Relaxed structures from a DFT study of Sn on Se's site in Bi2Se3 (R-3m)

They can include metastable forms and reference structures, such as a clean host or a free molecule. Learned potentials proposed many of the starting structures, and made any amorphous part.

A periodic cell (Bi38Se56Sn, charge +4), relaxed in r2SCAN+rVV10:
95
Lattice="-4.1447 9.5717 -9.76 -14.5063 3.5894 0 -4.1447 11.9646 9.76" pbc="T T T"
Bi -16.643 11.871 -7.951
Bi -8.407 12.017 -7.906
Bi -12.465 11.994 -7.828
Se -16.575 14.349 -6.364
Se -4.124 7.179 -6.301
Se -14.541 10.795 -6.283
Se -10.372 10.798 -6.312
Se -6.045 10.816 -6.303
Se -12.471 14.383 -6.302
Se -8.297 14.364 -6.264
Sn -18.526 14.441 -4.507
Se -10.338 5.981 -3.501
Se -12.43 9.614 -3.511
Se -10.322 13.196 -3.458
Se -8.291 16.749 -3.47
Se -6.224 6.028 -3.429
Se -16.569 9.615 -3.443
Se -8.257 9.578 -3.445
Se -6.093 13.103 -3.372
Se -14.491 13.151 -3.42
Se -16.727 16.652 -3.397
Se -12.445 16.753 -3.434
Bi -8.347 4.748 -1.985
Bi -14.479 8.353 -1.994
Bi -10.396 8.424 -2
Bi -6.217 15.6 -1.952
Bi -8.288 19.17 -1.963
Bi -4.137 4.822 -1.932
Bi -12.351 12.003 -1.92
Bi -8.265 11.969 -1.877
Bi -14.487 15.553 -1.893
Bi -10.35 15.557 -1.9
Bi -12.438 19.146 -1.891
Bi -16.561 19.235 -1.908
Bi -6.348 8.302 -1.796
Bi -16.433 11.923 -1.804
Bi -18.628 15.715 -1.463
Se -14.602 10.842 -0.084
Se -10.348 3.63 -0.004
Se -2.069 3.616 -0.006
Se -12.397 7.22 -0.041
Se -8.244 7.244 -0.035
Se -10.343 10.767 -0.011
Se -12.453 14.364 -0.002
Se -8.268 14.364 0.025
Se -14.529 17.953 0.015
Se -10.346 17.985 0.046
Se -20.714 21.52 0.004
Se -16.586 21.497 -0.026
Se -12.419 21.569 0.016
Se -6.169 3.587 0.077
Se -4.154 7.192 0.05
Se -6.253 10.778 0.101
Se -16.544 14.369 0.108
Se -18.644 17.967 0.052
Bi -14.518 6.082 1.657
Bi -10.29 6.037 1.879
Bi -10.382 13.181 1.917
Bi -8.309 16.696 1.931
Bi -12.442 16.763 1.922
Bi -14.5 20.339 1.914
Bi -10.348 20.276 1.89
Bi -6.162 6.03 1.993
Bi -16.613 9.588 1.959
Bi -12.386 9.573 1.975
Bi -8.27 9.649 2.022
Bi -4.131 9.581 2.022
Bi -14.499 13.188 2.023
Bi -6.24 13.176 2.047
Bi -16.537 16.756 2.048
Bi -18.645 20.383 2.055
Se -14.486 8.355 3.411
Se -10.384 8.375 3.494
Se -6.229 8.399 3.546
Se -16.562 11.956 3.531
Se -12.41 11.952 3.498
Se -8.328 12.004 3.543
Se -18.643 15.567 3.544
Se -14.466 15.563 3.546
Se -10.371 15.556 3.475
Se -6.223 15.582 3.535
Se -16.544 19.184 3.529
Se -12.404 19.153 3.459
Se -18.653 17.945 6.25
Se -14.502 10.802 6.294
Se -10.362 10.784 6.308
Se -6.244 10.77 6.289
Se -16.576 14.366 6.271
Se -12.421 14.352 6.288
Se -8.296 14.396 6.292
Bi -14.506 13.178 7.832
Bi -6.231 13.165 7.798
Bi -16.587 16.748 7.792
Bi -10.325 13.169 7.853
Se -18.636 15.56 9.724

A periodic cell (Bi20Se29Sn, charge +1, atomic moments summing to 0.7 μB), relaxed in r2SCAN+rVV10 with forces of up to 0.11 eV/Å left:
50
Lattice="-10.3616 3.5894 0 -4.1447 -4.7858 -9.76 -6.217 -5.9823 9.76" pbc="T T T"
Se -14.496 -1.202 -9.711
Bi -12.445 -2.446 -7.795
Bi -8.366 -2.404 -7.836
Se -14.501 -3.614 -6.213
Se -10.377 -3.583 -6.243
Se -12.486 -0.04 -6.164
Se -6.076 -3.65 -6.101
Sn -14.565 -1.048 -4.309
Se -8.291 -4.804 -3.459
Se -6.251 -1.143 -3.503
Se -16.598 -4.84 -3.441
Se -12.405 -4.803 -3.415
Se -10.379 -1.229 -3.402
Bi -4.125 -2.404 -2.152
Bi -6.164 -5.97 -2.058
Bi -18.678 -5.989 -1.893
Bi -14.491 -5.98 -1.898
Bi -10.329 -6.036 -1.885
Bi -8.218 -2.39 -1.895
Bi -10.372 1.211 -1.885
Bi -12.292 -2.476 -1.771
Se -10.44 -3.565 -0.061
Se -6.226 -3.59 0.024
Se -12.437 0.005 0.033
Se -8.283 0.004 0.037
Se -8.278 -7.175 0.057
Se -12.42 -7.149 0.092
Se -14.546 -3.592 0.088
Se -4.123 0.09 0.121
Se -16.516 -7.186 0.161
Bi -10.305 -8.325 1.927
Bi -6.195 -1.221 1.949
Bi -2.063 -1.22 1.946
Bi -12.461 -4.797 2.038
Bi -8.198 -4.773 2.009
Bi -16.516 -4.739 1.992
Bi -14.467 -1.158 1.958
Bi -10.367 -1.205 1.986
Se -10.338 -5.965 3.523
Se -6.197 -5.917 3.541
Se -8.267 -2.377 3.53
Se -4.121 -2.368 3.526
Se -12.431 -2.348 3.544
Se -14.527 -5.928 3.552
Se -8.237 -7.103 6.28
Se -14.498 -3.597 6.338
Se -10.356 -3.586 6.331
Se -6.201 -3.633 6.327
Bi -12.428 -4.795 7.878
Bi -8.306 -4.79 7.912

A periodic cell (Bi20Se29Sn, charge +4), relaxed in HSE06:
50
Lattice="-10.3616 3.5894 0 -4.1447 -4.7858 -9.76 -6.217 -5.9823 9.76" pbc="T T T"
Bi -12.431 -2.44 -7.935
Bi -8.451 -2.273 -7.861
Se -10.38 -3.561 -6.329
Se -14.52 -3.496 -6.25
Se -6.089 -3.605 -6.222
Se -12.539 -0.084 -6.236
Sn -14.471 -1.219 -4.78
Se -16.593 -4.794 -3.413
Se -8.288 -4.813 -3.396
Se -12.419 -4.749 -3.386
Se -10.383 -1.247 -3.371
Se -6.19 -1.177 -3.44
Bi -10.395 -6.056 -1.954
Bi -18.721 -6.011 -1.995
Bi -14.518 -5.972 -1.92
Bi -8.19 -2.383 -1.899
Bi -10.382 1.222 -1.886
Bi -6.374 -6.054 -1.799
Bi -12.239 -2.444 -1.781
Bi -4.142 -2.214 -1.787
Se -8.188 -7.141 -0.064
Se -4.151 -0.092 -0.074
Se -10.349 -10.742 -0.009
Se -12.413 -7.186 0.035
Se -6.237 -3.594 0.037
Se -10.44 -3.515 0.008
Se -8.31 -0.011 0.032
Se -16.54 -7.191 0.101
Se -14.561 -3.638 0.134
Se -12.425 0.018 0.078
Bi -10.408 -8.359 1.913
Bi -16.427 -4.674 1.9
Bi -10.366 -1.319 1.899
Bi -2.091 -1.247 1.86
Bi -12.418 -4.832 2.023
Bi -8.19 -4.807 2.041
Bi -14.454 -1.155 1.987
Bi -6.248 -1.228 1.966
Se -14.536 -6 3.508
Se -10.331 -6 3.489
Se -6.18 -5.951 3.537
Se -12.415 -2.408 3.494
Se -8.297 -2.411 3.493
Se -4.111 -2.349 3.477
Se -6.216 -3.598 6.249
Se -8.322 -7.165 6.347
Se -14.554 -3.614 6.271
Se -10.383 -3.569 6.309
Bi -12.479 -4.744 7.779
Bi -8.301 -4.749 7.818

A periodic cell (Bi20Se29Sn, charge +3, net moment 1 μB), relaxed in HSE06:
50
Lattice="-10.3616 3.5894 0 -4.1447 -4.7858 -9.76 -6.217 -5.9823 9.76" pbc="T T T"
Bi -12.444 -2.451 -7.904
Bi -8.443 -2.35 -7.926
Se -10.379 -3.568 -6.329
Se -14.521 -3.529 -6.264
Se -6.097 -3.587 -6.239
Se -12.542 -0.065 -6.211
Sn -14.496 -1.153 -4.729
Se -16.588 -4.783 -3.405
Se -12.428 -4.753 -3.395
Se -8.273 -4.811 -3.401
Se -10.385 -1.251 -3.374
Se -6.197 -1.197 -3.448
Bi -18.718 -6.011 -1.985
Bi -14.521 -5.977 -1.922
Bi -10.397 -6.038 -1.941
Bi -8.202 -2.391 -1.898
Bi -4.141 -2.384 -1.933
Bi -10.381 1.219 -1.895
Bi -6.366 -6.038 -1.779
Bi -12.246 -2.45 -1.762
Se -8.197 -7.133 -0.062
Se -10.343 -10.749 -0.007
Se -12.405 -7.173 0.038
Se -6.23 -3.588 0.032
Se -10.443 -3.542 -0.02
Se -8.298 0.001 0.028
Se -4.146 -0.042 -0.029
Se -16.547 -7.176 0.103
Se -14.567 -3.628 0.138
Se -12.437 0.019 0.053
Bi -2.1 -1.238 1.843
Bi -10.398 -8.349 1.91
Bi -16.427 -4.7 1.931
Bi -10.363 -1.259 1.936
Bi -6.225 -1.206 1.943
Bi -12.429 -4.826 2.016
Bi -8.193 -4.78 2.033
Bi -14.453 -1.147 1.982
Se -14.521 -5.987 3.482
Se -10.33 -5.998 3.483
Se -6.183 -5.922 3.527
Se -12.41 -2.381 3.494
Se -8.287 -2.386 3.491
Se -4.109 -2.336 3.474
Se -8.323 -7.175 6.341
Se -14.536 -3.619 6.296
Se -10.381 -3.578 6.321
Se -6.226 -3.614 6.285
Bi -12.456 -4.784 7.816
Bi -8.326 -4.778 7.858

A periodic cell (Bi20Se29Sn, charge +2), relaxed in HSE06:
50
Lattice="-10.3616 3.5894 0 -4.1447 -4.7858 -9.76 -6.217 -5.9823 9.76" pbc="T T T"
Bi -8.463 -2.38 -7.98
Bi -12.511 -2.457 -7.831
Se -14.562 -3.624 -6.317
Se -10.398 -3.574 -6.346
Se -6.142 -3.573 -6.252
Se -12.656 -0.12 -6.113
Sn -4.276 -4.585 -4.5
Se -8.266 -4.813 -3.469
Se -6.262 -1.125 -3.544
Se -16.618 -4.826 -3.441
Se -12.449 -4.786 -3.435
Se -10.412 -1.245 -3.425
Bi -4.139 -2.367 -2.252
Bi -18.733 -6.021 -1.987
Bi -10.401 -6.038 -1.964
Bi -6.378 -6.073 -1.875
Bi -14.54 -6 -1.927
Bi -8.21 -2.387 -1.931
Bi -10.399 1.222 -1.916
Bi -12.254 -2.472 -1.831
Se -8.204 -7.119 -0.11
Se -10.452 -3.566 -0.128
Se -12.397 -7.136 0.031
Se -6.241 -3.569 -0.048
Se -12.461 0.033 -0.024
Se -8.305 0.021 -0.044
Se -4.158 0.096 0.025
Se -16.58 -7.148 0.1
Se -14.616 -3.633 0.132
Bi -2.107 -1.24 1.824
Bi -16.441 -4.689 1.945
Bi -8.179 -4.732 1.935
Bi -10.395 -1.197 1.888
Bi -6.222 -1.191 1.869
Bi -14.456 -1.121 1.906
Bi -10.411 -8.354 1.954
Bi -12.438 -4.804 1.99
Se -10.329 -5.973 3.444
Se -8.282 -2.36 3.424
Se -4.138 -2.331 3.431
Se -14.516 -5.908 3.467
Se -6.189 -5.858 3.462
Se -12.433 -2.324 3.453
Se -8.265 -7.082 6.238
Se -14.541 -3.61 6.285
Se -10.386 -3.565 6.301
Se -6.241 -3.633 6.271
Bi -12.463 -4.778 7.823
Bi -8.33 -4.77 7.852
Se -6.226 -5.974 9.735

A periodic cell (Bi20Se29Sn, charge +1, net moment 1 μB), relaxed in HSE06:
50
Lattice="-10.3616 3.5894 0 -4.1447 -4.7858 -9.76 -6.217 -5.9823 9.76" pbc="T T T"
Bi -8.363 -2.416 -7.906
Bi -12.476 -2.46 -7.808
Se -14.533 -3.619 -6.322
Se -10.367 -3.601 -6.321
Se -6.179 -3.592 -6.266
Se -12.645 -0.13 -6.07
Sn -14.371 -1.082 -4.245
Se -12.429 -4.841 -3.48
Se -10.338 -1.25 -3.478
Se -6.267 -1.146 -3.505
Se -16.599 -4.835 -3.433
Se -8.286 -4.815 -3.439
Bi -12.404 -2.403 -2.162
Bi -4.146 -2.36 -2.206
Bi -18.697 -6.037 -1.955
Bi -6.371 -6.072 -1.867
Bi -14.545 -6.021 -1.89
Bi -10.401 -5.99 -1.912
Bi -8.253 -2.414 -1.878
Bi -10.395 1.207 -1.896
Se -8.167 -7.133 -0.107
Se -12.396 -7.157 0.045
Se -10.347 -3.595 -0.029
Se -6.193 -3.593 -0.038
Se -12.421 0.013 -0.013
Se -8.284 0.025 -0.017
Se -4.137 0.081 0.037
Se -10.343 3.573 -0.016
Se -16.558 -7.168 0.064
Se -14.587 -3.645 0.123
Bi -2.093 -1.254 1.823
Bi -16.395 -4.685 1.944
Bi -8.239 -4.717 1.874
Bi -14.457 -1.152 1.92
Bi -10.39 -1.23 1.85
Bi -6.204 -1.213 1.887
Bi -10.431 -8.406 2.013
Bi -12.378 -4.792 1.958
Se -10.316 -5.989 3.45
Se -6.146 -5.895 3.444
Se -8.266 -2.376 3.419
Se -4.12 -2.35 3.441
Se -14.46 -5.918 3.459
Se -12.398 -2.347 3.45
Se -8.251 -7.101 6.26
Se -14.52 -3.62 6.303
Se -10.363 -3.579 6.32
Se -6.222 -3.611 6.316
Bi -12.448 -4.779 7.849
Bi -8.301 -4.77 7.863

A periodic cell (Bi20Se29Sn), relaxed in HSE06:
50
Lattice="-10.3616 3.5894 0 -4.1447 -4.7858 -9.76 -6.217 -5.9823 9.76" pbc="T T T"
Bi -8.358 -2.403 -7.895
Bi -12.499 -2.451 -7.76
Se -14.544 -3.639 -6.311
Se -10.375 -3.594 -6.309
Se -6.258 -3.549 -6.312
Se -12.788 -0.197 -5.975
Sn -14.449 -1.18 -4.055
Se -16.627 -4.848 -3.46
Se -12.444 -4.826 -3.47
Se -8.337 -4.789 -3.481
Se -10.276 -1.227 -3.486
Se -6.231 -1.168 -3.476
Bi -4.094 -2.387 -2.16
Bi -12.4 -2.318 -2.198
Bi -6.351 -6.019 -2.062
Bi -18.682 -6.01 -1.903
Bi -14.541 -6.003 -1.883
Bi -10.412 -5.977 -1.898
Bi -8.238 -2.393 -1.866
Bi -10.367 1.215 -1.891
Se -8.161 -7.138 -0.107
Se -16.608 -7.16 0.031
Se -12.416 -7.146 0.035
Se -10.259 -3.628 0.033
Se -6.169 -3.609 -0.022
Se -12.401 0.023 0.008
Se -8.275 0.018 -0.007
Se -10.358 3.573 -0.004
Se -14.589 -3.646 0.124
Se -4.137 0.078 0.057
Bi -8.244 -4.739 1.841
Bi -2.101 -1.242 1.833
Bi -12.376 -4.791 1.945
Bi -16.414 -4.665 1.91
Bi -10.373 -1.253 1.872
Bi -14.464 -1.164 1.919
Bi -6.204 -1.227 1.884
Bi -10.428 -8.409 2.033
Se -14.46 -5.909 3.443
Se -8.254 -2.393 3.422
Se -4.127 -2.358 3.446
Se -10.324 -5.994 3.456
Se -6.101 -5.921 3.452
Se -12.384 -2.363 3.452
Se -8.227 -7.105 6.271
Se -14.505 -3.613 6.327
Se -10.361 -3.575 6.333
Se -6.232 -3.599 6.337
Bi -12.44 -4.78 7.864
Bi -8.292 -4.764 7.868

A periodic cell (Bi20Se29Sn, charge -1, net moment 1 μB), relaxed in HSE06:
50
Lattice="-10.3616 3.5894 0 -4.1447 -4.7858 -9.76 -6.217 -5.9823 9.76" pbc="T T T"
Bi -12.433 -2.404 -7.811
Bi -8.296 -2.434 -7.831
Se -14.513 -3.578 -6.303
Se -10.385 -3.594 -6.313
Se -6.22 -3.611 -6.289
Se -12.467 -0.043 -6.237
Sn -14.483 -1.203 -4.01
Se -8.351 -4.787 -3.479
Se -10.308 -1.207 -3.479
Se -6.25 -1.176 -3.472
Se -12.425 -4.851 -3.444
Se -16.61 -4.843 -3.445
Bi -6.215 -5.946 -2.152
Bi -12.429 -2.356 -2.142
Bi -4.139 -2.411 -2.13
Bi -18.66 -5.983 -1.862
Bi -14.516 -5.965 -1.876
Bi -10.357 -5.982 -1.865
Bi -8.275 -2.396 -1.881
Bi -10.383 1.201 -1.891
Se -16.587 -7.183 0.03
Se -12.439 -7.172 0.042
Se -14.53 -3.607 0.046
Se -10.287 -3.609 0.042
Se -6.203 -3.594 -0.006
Se -12.415 0.004 -0.005
Se -8.293 0 -0.007
Se -10.374 3.571 0.009
Se -8.316 -7.224 0.052
Se -4.139 0.069 0.062
Bi -10.321 -8.35 1.944
Bi -12.437 -4.774 1.905
Bi -8.279 -4.771 1.865
Bi -16.529 -4.732 1.914
Bi -14.496 -1.196 1.88
Bi -10.385 -1.214 1.885
Bi -6.205 -1.235 1.884
Bi -2.091 -1.215 1.879
Se -10.346 -5.97 3.443
Se -6.147 -5.956 3.432
Se -14.484 -5.919 3.431
Se -12.42 -2.366 3.427
Se -8.282 -2.389 3.409
Se -4.148 -2.387 3.429
Se -8.256 -7.133 6.291
Se -14.506 -3.594 6.364
Se -10.364 -3.582 6.356
Se -6.223 -3.602 6.369
Bi -12.44 -4.785 7.866
Bi -8.298 -4.778 7.879

A periodic cell (Bi20Se29Sn, charge -2), relaxed in HSE06:
50
Lattice="-10.3616 3.5894 0 -4.1447 -4.7858 -9.76 -6.217 -5.9823 9.76" pbc="T T T"
Bi -12.417 -2.388 -7.811
Bi -8.29 -2.437 -7.837
Se -14.516 -3.592 -6.311
Se -10.4 -3.586 -6.307
Se -6.299 -3.604 -6.295
Se -12.358 0.013 -6.28
Sn -14.516 -1.214 -4.056
Se -10.332 -1.196 -3.456
Se -16.592 -4.826 -3.419
Se -12.444 -4.84 -3.431
Se -8.327 -4.785 -3.447
Se -6.249 -1.196 -3.447
Bi -6.137 -5.927 -2.08
Bi -4.155 -2.476 -2.09
Bi -12.518 -2.341 -2.08
Bi -18.653 -5.976 -1.853
Bi -14.508 -5.963 -1.879
Bi -10.351 -5.956 -1.865
Bi -8.305 -2.4 -1.888
Bi -10.391 1.187 -1.892
Se -16.624 -7.176 0.007
Se -14.457 -3.585 0.024
Se -6.202 -3.578 0.036
Se -12.404 0.014 0.017
Se -8.284 0.009 0.015
Se -0.028 -0.012 0.025
Se -12.438 -7.19 0.054
Se -8.378 -7.244 0.088
Se -10.259 -3.629 0.069
Se -4.144 0.072 0.069
Bi -10.307 -8.342 1.946
Bi -12.433 -4.772 1.904
Bi -8.289 -4.771 1.881
Bi -16.529 -4.743 1.91
Bi -14.499 -1.206 1.891
Bi -10.381 -1.209 1.89
Bi -6.205 -1.232 1.896
Bi -2.098 -1.202 1.898
Se -6.13 -5.976 3.448
Se -14.475 -5.906 3.434
Se -12.413 -2.374 3.436
Se -8.281 -2.387 3.426
Se -4.155 -2.401 3.441
Se -10.344 -5.967 3.464
Se -8.272 -7.163 6.318
Se -14.504 -3.591 6.374
Se -10.362 -3.586 6.367
Se -6.238 -3.591 6.376
Bi -12.443 -4.796 7.875
Bi -8.292 -4.788 7.896

A periodic cell (Bi20Se29Sn), relaxed in HSE06:
50
Lattice="-10.3616 3.5894 0 -4.1447 -4.7858 -9.76 -6.217 -5.9823 9.76" pbc="T T T"
Bi -12.444 -2.426 -7.812
Bi -8.309 -2.429 -7.832
Se -14.514 -3.595 -6.304
Se -10.38 -3.602 -6.31
Se -6.157 -3.623 -6.253
Se -12.494 -0.042 -6.204
Sn -14.448 -1.105 -4.16
Se -6.275 -1.16 -3.477
Se -16.594 -4.826 -3.404
Se -12.416 -4.848 -3.427
Se -8.288 -4.814 -3.418
Se -10.37 -1.235 -3.438
Bi -12.45 -2.422 -2.072
Bi -4.172 -2.382 -2.137
Bi -6.193 -5.99 -1.994
Bi -18.677 -5.998 -1.88
Bi -14.518 -5.997 -1.874
Bi -10.344 -5.999 -1.861
Bi -8.28 -2.409 -1.875
Bi -10.401 1.196 -1.885
Se -8.263 -7.189 0.015
Se -10.353 -3.589 0.003
Se -6.215 -3.591 -0.012
Se -12.432 0.002 -0.001
Se -8.297 0.012 0.004
Se -10.36 3.574 0.013
Se -16.552 -7.185 0.072
Se -12.427 -7.168 0.056
Se -14.552 -3.605 0.059
Se -4.135 0.084 0.071
Bi -10.34 -8.361 1.946
Bi -8.265 -4.754 1.884
Bi -16.499 -4.728 1.944
Bi -14.486 -1.178 1.907
Bi -10.39 -1.211 1.883
Bi -6.208 -1.222 1.898
Bi -2.082 -1.226 1.875
Bi -12.431 -4.785 1.95
Se -10.342 -5.966 3.446
Se -6.176 -5.928 3.441
Se -12.423 -2.353 3.447
Se -8.282 -2.38 3.419
Se -4.14 -2.373 3.436
Se -14.49 -5.918 3.465
Se -8.273 -7.127 6.298
Se -14.517 -3.601 6.36
Se -10.367 -3.587 6.359
Se -6.215 -3.61 6.367
Bi -12.454 -4.786 7.87
Bi -8.302 -4.782 7.891

A periodic cell (Bi20Se29Sn, charge +1, net moment 3 μB), relaxed in HSE06:
50
Lattice="-10.3616 3.5894 0 -4.1447 -4.7858 -9.76 -6.217 -5.9823 9.76" pbc="T T T"
Bi -8.334 -2.391 -7.856
Bi -12.437 -2.407 -7.842
Se -10.37 -3.591 -6.339
Se -6.17 -3.615 -6.278
Se -14.513 -3.508 -6.249
Se -12.484 -0.03 -6.241
Sn -14.499 -1.198 -4.347
Se -16.598 -4.817 -3.424
Se -12.415 -4.808 -3.425
Se -8.301 -4.805 -3.424
Se -10.348 -1.226 -3.43
Se -6.222 -1.195 -3.441
Bi -6.215 -5.99 -2.004
Bi -12.418 -2.377 -2.029
Bi -4.141 -2.361 -1.997
Bi -18.683 -5.988 -1.905
Bi -14.508 -5.978 -1.905
Bi -10.353 -5.994 -1.89
Bi -8.259 -2.396 -1.877
Bi -10.377 1.204 -1.893
Se -12.432 -7.184 0.025
Se -8.263 -7.184 0.002
Se -14.543 -3.611 0.044
Se -6.202 -3.596 -0.013
Se -10.37 -3.534 0.03
Se -12.432 0 0
Se -8.3 0.008 0.008
Se -4.139 -0.028 -0.026
Se -10.361 3.587 -0.001
Se -16.555 -7.201 0.053
Bi -10.337 -8.359 1.91
Bi -12.427 -4.799 1.932
Bi -8.267 -4.776 1.906
Bi -16.5 -4.718 1.901
Bi -10.373 -1.25 1.899
Bi -14.485 -1.186 1.911
Bi -6.219 -1.231 1.898
Bi -2.077 -1.212 1.876
Se -14.503 -5.976 3.437
Se -10.342 -5.972 3.437
Se -6.185 -5.949 3.445
Se -12.423 -2.392 3.441
Se -8.286 -2.392 3.43
Se -4.136 -2.377 3.426
Se -8.298 -7.156 6.322
Se -14.523 -3.595 6.333
Se -10.368 -3.584 6.333
Se -6.211 -3.582 6.339
Bi -12.45 -4.773 7.838
Bi -8.303 -4.766 7.864

A periodic cell (Bi20Se29Sn, charge +4), relaxed in DD-RSH-CAM:
50
Lattice="-10.3616 3.5894 0 -4.1447 -4.7858 -9.76 -6.217 -5.9823 9.76" pbc="T T T"
Bi -12.434 -2.437 -7.928
Bi -8.445 -2.28 -7.856
Se -10.379 -3.56 -6.316
Se -6.095 -3.6 -6.206
Se -14.521 -3.502 -6.236
Se -12.532 -0.077 -6.219
Sn -14.471 -1.221 -4.762
Se -6.19 -1.183 -3.455
Se -16.593 -4.791 -3.429
Se -8.282 -4.814 -3.412
Se -12.421 -4.748 -3.404
Se -10.385 -1.246 -3.385
Bi -10.392 -6.052 -1.959
Bi -18.719 -6.008 -2
Bi -14.518 -5.971 -1.927
Bi -8.195 -2.384 -1.904
Bi -10.381 1.222 -1.893
Bi -6.36 -6.047 -1.808
Bi -12.252 -2.441 -1.79
Bi -4.143 -2.227 -1.797
Se -8.188 -7.14 -0.065
Se -4.151 -0.095 -0.076
Se -10.349 -10.738 -0.009
Se -12.413 -7.185 0.036
Se -6.237 -3.596 0.039
Se -10.44 -3.519 0.007
Se -8.309 -0.009 0.032
Se -16.541 -7.191 0.101
Se -14.558 -3.637 0.133
Se -12.427 0.017 0.079
Bi -10.403 -8.359 1.92
Bi -16.433 -4.678 1.904
Bi -10.364 -1.317 1.901
Bi -2.09 -1.241 1.866
Bi -12.418 -4.83 2.028
Bi -8.194 -4.805 2.045
Bi -14.457 -1.157 1.995
Bi -6.246 -1.227 1.971
Se -14.538 -6.001 3.519
Se -10.331 -5.999 3.505
Se -12.412 -2.405 3.509
Se -8.297 -2.407 3.506
Se -4.109 -2.346 3.492
Se -6.183 -5.954 3.55
Se -6.217 -3.599 6.236
Se -8.324 -7.17 6.331
Se -14.555 -3.616 6.254
Se -10.384 -3.57 6.291
Bi -8.304 -4.752 7.812
Bi -12.477 -4.748 7.772

A periodic cell (Bi20Se29Sn, charge +3, net moment 1 μB), relaxed in DD-RSH-CAM:
50
Lattice="-10.3616 3.5894 0 -4.1447 -4.7858 -9.76 -6.217 -5.9823 9.76" pbc="T T T"
Bi -12.445 -2.447 -7.899
Bi -8.436 -2.352 -7.919
Se -10.378 -3.566 -6.317
Se -6.103 -3.583 -6.227
Se -14.521 -3.531 -6.25
Se -12.533 -0.059 -6.197
Sn -14.496 -1.163 -4.715
Se -6.195 -1.204 -3.46
Se -16.587 -4.779 -3.42
Se -12.429 -4.752 -3.412
Se -8.268 -4.813 -3.415
Se -10.388 -1.251 -3.39
Bi -18.715 -6.007 -1.99
Bi -14.52 -5.977 -1.93
Bi -10.393 -6.032 -1.945
Bi -8.21 -2.392 -1.903
Bi -4.142 -2.385 -1.925
Bi -10.38 1.217 -1.902
Bi -6.349 -6.029 -1.788
Bi -12.26 -2.446 -1.771
Se -8.197 -7.132 -0.062
Se -10.343 -10.746 -0.008
Se -12.406 -7.175 0.036
Se -6.231 -3.589 0.035
Se -10.443 -3.545 -0.021
Se -8.297 0.002 0.027
Se -4.148 -0.047 -0.032
Se -16.549 -7.176 0.101
Se -14.563 -3.628 0.136
Se -12.436 0.017 0.054
Bi -2.098 -1.233 1.849
Bi -10.391 -8.349 1.913
Bi -16.436 -4.703 1.934
Bi -10.361 -1.26 1.937
Bi -6.225 -1.206 1.95
Bi -12.429 -4.824 2.02
Bi -8.199 -4.78 2.037
Bi -14.455 -1.15 1.989
Se -14.524 -5.988 3.492
Se -10.331 -5.998 3.498
Se -6.186 -5.926 3.538
Se -12.407 -2.381 3.509
Se -8.288 -2.383 3.506
Se -4.107 -2.334 3.488
Se -8.328 -7.182 6.328
Se -14.537 -3.62 6.28
Se -10.381 -3.579 6.303
Se -6.228 -3.612 6.273
Bi -12.456 -4.784 7.808
Bi -8.326 -4.779 7.85

A periodic cell (Bi20Se29Sn, charge +2), relaxed in DD-RSH-CAM:
50
Lattice="-10.3616 3.5894 0 -4.1447 -4.7858 -9.76 -6.217 -5.9823 9.76" pbc="T T T"
Bi -8.455 -2.379 -7.975
Bi -12.508 -2.457 -7.832
Se -14.563 -3.613 -6.301
Se -10.396 -3.57 -6.334
Se -6.151 -3.571 -6.242
Se -12.644 -0.116 -6.108
Sn -4.271 -4.605 -4.498
Se -6.257 -1.134 -3.555
Se -16.619 -4.822 -3.453
Se -12.451 -4.783 -3.452
Se -8.26 -4.814 -3.48
Se -10.416 -1.245 -3.44
Bi -4.139 -2.368 -2.235
Bi -18.733 -6.02 -1.992
Bi -10.399 -6.031 -1.97
Bi -6.362 -6.065 -1.879
Bi -14.539 -5.998 -1.934
Bi -8.218 -2.387 -1.936
Bi -10.398 1.221 -1.924
Bi -12.267 -2.468 -1.839
Se -8.206 -7.12 -0.107
Se -10.453 -3.568 -0.126
Se -12.398 -7.134 0.03
Se -6.241 -3.57 -0.044
Se -12.459 0.029 -0.023
Se -8.304 0.02 -0.045
Se -4.161 0.088 0.019
Se -16.583 -7.147 0.095
Se -14.611 -3.631 0.13
Bi -2.107 -1.235 1.828
Bi -16.45 -4.694 1.949
Bi -8.184 -4.731 1.941
Bi -10.392 -1.197 1.894
Bi -6.222 -1.19 1.877
Bi -14.458 -1.124 1.914
Bi -10.408 -8.355 1.952
Bi -12.439 -4.8 1.995
Se -8.283 -2.358 3.44
Se -4.136 -2.328 3.446
Se -10.329 -5.973 3.456
Se -14.519 -5.914 3.476
Se -6.192 -5.862 3.473
Se -12.43 -2.322 3.47
Se -8.271 -7.089 6.228
Se -14.542 -3.612 6.267
Se -10.386 -3.565 6.284
Se -6.245 -3.631 6.259
Bi -12.463 -4.779 7.813
Bi -8.329 -4.77 7.845
Se -6.225 -5.972 9.734

A periodic cell (Bi20Se29Sn, charge +1, net moment 1 μB), relaxed in DD-RSH-CAM:
50
Lattice="-10.3616 3.5894 0 -4.1447 -4.7858 -9.76 -6.217 -5.9823 9.76" pbc="T T T"
Bi -8.349 -2.411 -7.894
Bi -12.478 -2.455 -7.812
Se -14.536 -3.605 -6.31
Se -10.366 -3.594 -6.319
Se -6.174 -3.593 -6.257
Se -12.633 -0.121 -6.077
Sn -14.389 -1.111 -4.25
Se -12.427 -4.843 -3.49
Se -10.338 -1.245 -3.488
Se -6.265 -1.156 -3.515
Se -16.596 -4.829 -3.436
Se -8.277 -4.809 -3.44
Bi -12.403 -2.404 -2.157
Bi -4.15 -2.362 -2.192
Bi -18.697 -6.031 -1.961
Bi -6.352 -6.061 -1.871
Bi -14.536 -6.011 -1.897
Bi -10.395 -5.99 -1.918
Bi -8.259 -2.403 -1.885
Bi -10.392 1.205 -1.904
Se -8.172 -7.139 -0.097
Se -12.393 -7.155 0.043
Se -10.352 -3.595 -0.02
Se -6.191 -3.593 -0.037
Se -12.429 0.004 -0.013
Se -8.281 0.024 -0.013
Se -4.144 0.072 0.033
Se -16.563 -7.171 0.062
Se -14.578 -3.64 0.117
Bi -2.087 -1.243 1.826
Bi -16.414 -4.693 1.943
Bi -8.238 -4.724 1.885
Bi -14.462 -1.158 1.928
Bi -10.384 -1.222 1.859
Bi -6.206 -1.213 1.895
Bi -10.422 -8.405 2.004
Bi -12.386 -4.791 1.963
Se -8.272 -2.374 3.427
Se -4.114 -2.346 3.444
Se -10.316 -5.988 3.454
Se -14.473 -5.928 3.463
Se -6.155 -5.907 3.453
Se -12.393 -2.345 3.456
Se -8.254 -7.112 6.255
Se -14.525 -3.619 6.292
Se -10.362 -3.581 6.317
Se -6.228 -3.612 6.307
Bi -12.449 -4.783 7.838
Bi -8.301 -4.775 7.858
Se -16.556 -2.401 9.743
